First-principles data

formula	symmetry	case	theory	volume [Å3/atom]	experiment
full-Heusler AlTaFe2	-	-	r2SCAN	12.6	-
rhombohedral Mg2P2Se6	R-3, #148	-	r²SCAN+rVV10	23.9	volume 23.91 Å³/atom (diffraction)
triclinic Zr6FeY17O36	P1, #1	-	r2SCAN	14.3	-
ThCr2Si2C	P4/mmm	-	LDA	13.6	-
Sr2PtGe	Cmcm	-	r²SCAN+rVV10	24.9	-
cubic Zn8TeSe7	F-43m, #216	-	r2SCAN	23.4	-
NaLiGa2Si4O12	C2	-	r²SCAN+rVV10	10.2	-
Cu3SnP7	P21/m	-	r2SCAN	17.6	-
Ta3Te2	I4/mmm	-	r2SCAN	23.1	-
rhombohedral Mo3N2	R-3m, #166	-	r2SCAN	11.2	-
ScMoO4	P-1	-	r²SCANh	11.4	-
ScAl7N8	Cm	-	r2SCAN	10.9	-
triclinic ZrHf7O16	P1, #1	-	r²SCAN0	11.4	-
tetragonal Zn4Pt2Ca	P4_2/mnm, #136	-	PBEsol	16.6	-
orthorhombic W2Ta	Fmmm, #69	-	r2SCAN	16.5	-
rock salt lanthanum monoselenide	-	-	r2SCAN	28.5	volume 27.65 Å³/atom (diffraction)
PbAc2I2	P-3m1	-	r²SCAN+rVV10	44.3	-
orthorhombic Ga6Sr4O13	Iba2, #45	-	HSE06	12.3	-
lepidocrocite (iron(III) oxyhydroxide)	Cmcm, #63	-	r²SCAN+U	8.8	volume 9.26 Å³/atom (diffraction)
forsterite (Mg2SiO4)	Pnma	-	HSE06	10.3	volume 10.37 Å³/atom (295 K, diffraction)
cubic W13Ta3	Pm-3m, #221	-	r2SCAN	16.2	-
Mn2Nb Laves phase	-	-	r2SCAN	14.7	-
hexagonal Mo3Ta2Si	P6_3/mmc, #194	-	r²SCAN+rVV10	16.1	-
orthorhombic SnTa3C	Cmcm, #63	-	r2SCAN	16.1	-
Mg3ZnS4	P-43m	-	r²SCAN+rVV10	21.7	-
tetragonal Ti2Sm2O5S2	I4/mmm, #139	-	r²SCAN+rVV10	15.2	volume 15.22 Å³/atom (diffraction)
hexagonal PdScGe	P-62m, #189	-	r²SCAN+rVV10	16.9	-
monoclinic Al7Pd4La3	C2/m, #12	-	r²SCAN+rVV10	19.6	-
tetragonal GaZn2CuSe4	I-4, #82	-	r²SCAN+rVV10	22.0	-
rhombohedral Hf2Y2N3	R-3m, #166	no spin	r2SCAN	14.9	-
tetragonal AuLa5Te4	I4/m, #87	-	r²SCAN+rVV10	33.1	-
hexagonal Gd2OSeF2	P6_3/m, #176	-	r2SCAN	16.6	-